Computed values

At the PBEsol+D4 level, a two-dimensional structure of ordered In0.5Ga0.5Te (remark: doubtful) shows a CBM depth below vacuum of 3.83 eV. According to PET-OMat-S (machine-learned potential), N-phase sodium niobate has a mean atomic volume of 12.6 Å³ per atom. In the lab, NaNbO3 (R3c) shows a volume of 11.93 Å³/atom (84 K, diffraction). At the r²SCAN level, a sheet of WTe2 (two layers, parallel, Te over Te) shows a computed minimum direct band gap of 1.179 eV. According to r²SCAN, ordered Sn0.5Si0.25Ge0.25 (space group P2/c) ((2+2) SL) has a mean atomic volume of 28.1 Å³ per atom. At the PET-OMat-S (machine-learned potential) level, WN (tungsten mononitride) (space group P63/mmc) shows a formation energy of -0.28 eV per atom. Experiment gives WN (phase not stated) a formation enthalpy of -24 kJ/mol. At the HSE level, cubic BaTiO3 (space group Pm-3m) shows a computed electronic band gap of 3.10 eV. Measurements on it find a band gap of 3.41 eV (thermal gap from high-temperature equilibrium conductivity (above 600 C), conductivity minimum vs PO2). According to rev-vdW-DF2, a sheet of SrPbPI has a formation energy of -0.98 eV per atom. According to GGA-PBE, Fe2CoRhN (space group P4/mmm) (1 + 1 superlattice) has an electronic density of states near the Fermi level (within about 0.4 eV) of 1.030 states/eV per atom, a spin polarisation of the electronic states near the Fermi level of -30.87 % and a maximum spin magnetic moment on a single atom of 2.501 μB.